DFT results

crystal  space group  system  theory  remark  result  expt.
Ga4Ir2Sr3  No. 12  (010) facet, 6.7 Å film  vdW-DF  -  density of states within about 0.2 eV of the Fermi level 0.507 states/eV per atom  -
ordered Cd0.5Zn0.5SnAs2  No. 82  substitutional Al impurity at the Zn site, 1 in 5  HSE  -  calculated widest gap near the Fermi level 0.410 eV; calculated gap between filled and empty levels 0.000 eV  -
Al2MoO6  No. 136  (001) facet, 12.9 Å film  HSE  -  calculated smallest direct gap 2.697 eV  -
CLaZn  No. 12  substitutional Ni impurity at the Zn site, 1 in 8  r2SCAN+rVV10  -  density of states within about 0.4 eV of the Fermi level 0.664 states/eV per atom  -
Co2CuNb  No. 225  (110) facet, 8.2 Å film  r²SCAN  -  work function 4.6 eV  -
LaN2W  No. 12  -  GGA-PBEsol  doubtful: it relaxed to a cell whose proportions differ from the given one's by over 8%  volume 14 Å³ per atom  -
AlCuRhSc  No. 216  -  HSE  -  density of states within about 0.4 eV of the Fermi level 0.439 states/eV per atom  -
CdHgZnS3  P21  -  r2SCAN+D3(BJ)  -  mean electron mass 0.14 electron masses  -
CuNi5  No. 123  (110) facet, 5.2 Å film  GGA-PBEsol  doubtful  net moment 0.6 μB per atom  -
AlBaMgPd  No. 160  (11-20) facet, 8.9 Å film  HSE12s  doubtful: it includes the strain energy of another functional's geometry  surface energy 0.7 J/m²  -
LaInOSe2  P4/nmm  (100) surface, 8.2 Å film  MACE-MPA-0 (machine-learned potential)  -  surface energy 0.4 J/m²  -
Pd2InO4  C2/c  Zn substituting for In, 1 in 4  HSE  -  substitution energy 2.5 eV  -
TaCo2Ni  R-3m  -  EAM (force field)  -  volume 12 Å³ per atom  -
BeHg4Te5  -  (010) film, about 9 Å thick (on the ordered crystal's own axes), with S for the outermost Te  GGA-PBEsol  -  calculated smallest direct gap 0.543 eV  -
Cu5Ni  No. 164  (11-20) facet, 3.8 Å film  r²SCAN  -  spin polarisation near the Fermi level -25.72 %; largest spin moment on one atom 0.726 μB  -
Sr3Ga4  Immm  (100) surface, 10.7 Å film  r2SCAN+D3(BJ)-ATM  -  work function 3.0 eV  -
Ga2Mg  No. 139  (110) facet, 4.3 Å film  r2SCAN+SOC  -  calculated band gap 0.0 eV  -
O6SnTa2  No. 12  -  HSE  -  calculated smallest direct gap 3.928 eV  -
AlCTa2 MAX phase  No. 194  -  WC  -  density of states within about 0.4 eV of the Fermi level 0.323 states/eV per atom  -
Al2CoCu  No. 225  neutral vacancy on the Co sublattice, 32-atom cell, from the pure elements  HSE  doubtful: it includes the strain energy of another functional's geometry  defect formation energy 0.0 eV  -
ilmenite NiTiO3  R-3  -  HSE  -  calculated widest gap near the Fermi level 3.911 eV; calculated gap between filled and empty levels 3.911 eV; largest spin moment on one atom 1.713 μB  ordered moment 2.25 μB (for Ni)
TaO2F  Ima2  W substituting for Ta, 1 in 8  HSE  doubtful: a missing or small moment may come from starting with too little spin, or none  calculated widest gap near the Fermi level 3.375 eV; calculated gap between filled and empty levels 0.000 eV; net spin moment of the cell 0.000 μB; largest spin moment on one atom 0.000 μB  undoped TaO2F (Pm-3m): optical gap 4.1 eV (powder, diffuse reflectance)
AuNi2Sn  No. 139  (101) facet, 4.4 Å film  GGA-PBEsol  -  work function 4.7 eV  -
Al6Ga2N7P  No. 156  substitutional Mg impurity at the Al site (site 6 of 6), 1 in 18  PET-OMAD-S (machine-learned potential)  -  substitution energy 1.1 eV  -
ordered Cd0.25Zn0.75Se0.5Te0.5  No. 8  (010) facet, 4.2 Å film  HSE  -  mean distance to the nearest neighbour 2.463 Å; distance between the film's outermost nuclei 3.170 Å; shortest distance between two atoms 2.384 Å  -
NaCl-type AsIn  -  -  LDA  -  density of states within about 0.4 eV of the Fermi level 0.551 states/eV per atom  -
PtGeS  Pca21  (100) surface, 5.9 Å film  HSE  -  calculated band gap 1.7 eV  -
MgO4Sn3  No. 12  sheet, 1 layer  rVV10  -  cleavage energy 0.4 J/m²  -
Al6PdPt9  No. 8  middle pair  r²SCAN  -  lattice constant a 10.83 Å; lattice constant b 7.968 Å; lattice constant c 10.75 Å; shortest distance between the two Pd atoms 3.330 Å  -
AlMnTe4  No. 10  -  rev-vdW-DF2+SOC  -  density of states within about 0.2 eV of the Fermi level 0.503 states/eV per atom; largest spin moment on one atom 3.041 μB; largest orbital moment on one atom, in size 0.087 μB  -
Ti4Nb3Pt2  -  (10-10) film, about 8 Å thick (on the ordered crystal's own axes), with Pd for the outermost Pt  HSE  -  calculated band gap 0.0 eV  -
ordered Sn1.5Ge1.5N4  No. 44  -  evGW0@r2SCAN  -  calculated band gap 1.8 eV  -